Computed values

Na3As (No. 225)
functional: GGA-PBEsol
calculated direct gap Eg,dir: 0.221 eV

potarite (PdHg) (P4/mmm), +4.5% biaxial strain in the (001) plane, other dimensions held
functional: GGA-PBE
remark: without LO-TO splitting
top zone-centre optical mode: 110 cm⁻¹

YScSi2O7 (No. 5)
functional: PBE+D3(BJ)-ATM
V/N: 12 A^3/atom

Hf8C5 (No. 166), at the lattice parameters of Ti8C5
functional: rev-vdW-DF2
calculated band gap: 0.0 eV

ordered K0.5Rb1.5NiO2 (No. 38)
functional: HSE06 hybrid DFT
calculated band gap: 3.8 eV

TiMoB4 (No. 47)
functional: GGA-PBE
remark: doubtful: it includes the strain energy of another functional's geometry
formation energy per atom: -0.7 eV/atom

InBP2 (P-4m2)
functional: PET-MAD-S 1.6 (machine-learned potential)
remark: without LO-TO splitting
top zone-centre optical mode: 660 cm⁻¹

Sr2CaTi2O7 (No. 107)
functional: MACE-MPA-0 (machine-learned potential)
V/N: 13 A^3/atom

Cd2ZnS3 (No. 119)
functional: PET-OMat-S (machine-learned potential)
V/N: 24 A^3/atom

NaLaO2 (No. 166)
functional: GGA-PBEsol
V/N: 16 A^3/atom

ordered NaBr0.75Cl0.25 (No. 221)
functional: GGA-PBE
crystallographic density Dx: 2.885 g/cm^3
mean nearest-neighbour (NN) spacing: 2.978 Å
unit-cell parameter a: 5.956 Å
Na-site bond length averaged over the 6 nearest neighbours: 2.978 Å

WMo3Se4Te4 (Imm2), +1.5% biaxial strain in the (010) plane
functional: rVV10
V/N: 25 A^3/atom

delafossite PtCoO2, +3% [0001] uniaxial strain, lateral dimensions fixed
functional: PET-OMat-S (machine-learned potential)
strain energy: 16.08 meV atom⁻¹
axial stress under uniaxial loading (tensile positive): 15.83 GPa

GeHf5N8 (No. 82)
functional: PET-OMat-S (machine-learned potential)
formation energy per atom: -1.3 eV/atom

ordered Ge0.75Si0.25 (No. 115), [100], [001] shear strain component = +1.5%
functional: GGA-PBE
strain energy: 0.984 meV atom⁻¹
σ_shear: 0.905 GPa

ordered BaZr0.5Ti0.5Se3 (No. 164), at 1.5 gigapascals
functional: GGA-PBEsol
unit-cell parameter a: 6.945 Å
unit-cell parameter c: 6.053 Å
crystallographic density Dx: 5.830 g/cm^3
mean nearest-neighbour (NN) spacing: 2.748 Å
min. Zr–1NN distance: 2.640 Å
d_max from Zr to its first coordination shell: 2.640 Å

In2Ga5P7 (R3m)
functional: PET-OMAD-S+D3(BJ) (machine-learned potential)
GH: 38.29 GPa
polycrystalline Young's modulus (Hill): 98.82 GPa
c11: 135.9 GPa
c12: 51.68 GPa
c13: 44.45 GPa
c33: 155.6 GPa

BaWSb2 (No. 139)
functional: GGA-PBEsol
V/N: 28 A^3/atom

NiAuIn (No. 194)
functional: PET-OMat-S (machine-learned potential)
remark: without LO-TO splitting
top zone-centre optical mode: 185 cm⁻¹

GeZrO4 (Cmmm)
functional: GGA-PBE
V/N: 11 A^3/atom
lab value: GeZrO4 (I41/a): volume = 10.41 Å³/atom (diffraction)

HfNiSi2 (No. 31), +0.75% [100] uniaxial strain
functional: GGA-PBE
V/N: 14 A^3/atom

wurtzite AlN (P63mc), +2.4% shear strain between [0001] and [1-100]
functional: MACE-MPA-0+D3(BJ) (machine-learned potential)
strain energy: 1.989 meV atom⁻¹
σ_shear: 2.542 GPa

MgZn2O3 (P3m1)
functional: HSE06@PBE
calculated band gap: 3.0 eV
lab value: MgZn2O3 (alloy, P63mc): band gap = 3.99 eV (film, optical transmission)

Sc5Al3N8 (P2/m), Pm order with 54% unlike pairs
functional: MACE-MPA-0 (machine-learned potential)
bulk elastic modulus: 171 GPa

tetragonal zircon BiVO4, -2.4% [110] uniaxial strain
functional: GLLB-SC
CBM effective mass: 1.51 m0

ordered Sc2RuIn0.5Al0.5 (No. 47)
functional: GGA-PBE
crystallographic density Dx: 5.755 g/cm^3
mean nearest-neighbour (NN) spacing: 2.842 Å
unit-cell parameter a: 3.305 Å
lattice parameter b: 6.605 Å
unit-cell parameter c: 6.924 Å
Ru-site bond length averaged over the 8 nearest neighbours: 2.786 Å

ZrMoS4, nanosheet, under an in-plane biaxial strain of +2%
functional: GGA-PBE
strain energy: 10.59 meV atom⁻¹
average in-plane stress (tensile positive): 2.355 N/m

CoAg3 (No. 65)
functional: SevenNet-0 (machine-learned potential)
remark: without LO-TO splitting
top zone-centre optical mode: 212 cm⁻¹

ordered In0.5Al1.5O3 (No. 8), at the lattice parameters of InGa3O6
functional: GGA-PBE
CBM effective mass: 0.29 m0

ordered InAs0.625Sb0.375 (No. 8)
functional: vdW-DF-cx
V/N: 31 A^3/atom

ScInSi2O7 (No. 5)
functional: GGA-PBE
min. Si–1NN distance: 1.626 Å
d_max from Si to its first coordination shell: 1.654 Å

Co3NiSi8 (No. 12), +2.4% equibiaxial strain in (100), other strain components zero
functional: GFN1-xTB (tight binding)
strain energy: 15.54 meV atom⁻¹
mean in-plane stress (negative in compression): 6.739 GPa